Formula; Symmetry; Case; Functional; Remark; Work function [eV]; lab value
monoclinic IrSi; P2_1/c; (0 1 0) surface, 15.9 Å film; HISS; -; 4.79; IrSi (Pnma): work function = 5.08 eV (photoemission in UHV)
cubic AgPdSr2; Fm-3m; (1 1 0) surface, 5.3 Å film; GGA-PBEsol; doubtful; 2.37; -
hexagonal GaLaPd2; P6_3/mmc; (10-10) surface, 11.4 Å film; r²SCAN; -; 3.32; -
tetragonal La4PdRh; P4/mcc; (1 0 1) surface, 4.7 Å film; r2SCAN+SOC; -; 2.70; -
tetragonal AgCuHf2; P4mm; (1 1 0) surface, 11.7 Å film; r²SCAN; -; 4.32; -
monoclinic Mg3N4SnSr; Cm; (0 1 0) surface, 5.2 Å film; WC; -; 3.51; -
tetragonal HfN4Ti2Zr; P4mm; (1 1 0) surface, 6.6 Å film; r2SCAN+rVV10; -; 2.38; -
IrPt2; -; thin (10-10)-oriented layer, about 12 Å thick ({211} on the underlying cubic axes), with Pd for the outermost Pt; GGA-PBEsol; -; 5.16; -
monoclinic Fe2Ni4Pt; Cm; (0 1 0) surface, 5.1 Å film; HSE; -; 4.33; -
rhombohedral AlFe3Ge; R-3m; (10-11) surface, 12.6 Å film; GGA-PBEsol; -; 4.48; -
rhombohedral Hf2Se6Ta; R-3; atomically thin sheet, 2 layers; r2SCAN+rVV10; -; 5.02; -
orthorhombic Ba3PdSr2; Immm; (0 1 0) surface, 9.3 Å film; r²SCAN; -; 2.41; -